DFT results

When Zr3Co6Si2 (Im-3m, No. 229) is calculated with r2SCAN meta-GGA, the volume is 14 Å³ per atom. We ran r²SCAN+rVV10 on Ag2PbRuCl8 (P-1, No. 2) and found that its volume is 24 Å³ per atom. We ran r2SCAN meta-GGA on MgGa4Al (P6/mmm, No. 191) and found that its volume is 18 Å³ per atom. When Er2AlSi2 (Immm) is measured, the volume is 19.56 Å³/atom (diffraction). When Er2AlSi2 (Immm, No. 71) is calculated with r2SCAN meta-GGA, the volume is 20 Å³ per atom. We ran r2SCAN meta-GGA on Ca2LaNbO6 (R3, No. 146) and found that its volume is 14 Å³ per atom. When Cs2PrBiS4 (P2/m, No. 10) is calculated with r²SCAN+rVV10, the volume is 31 Å³ per atom. When Rb2InAt6O18 (R-3, No. 148) is calculated with r2SCAN meta-GGA, the volume is 16 Å³ per atom. We ran r2SCAN meta-GGA on BaMg2Ga6 (Immm) and found that its volume is 22 Å³ per atom.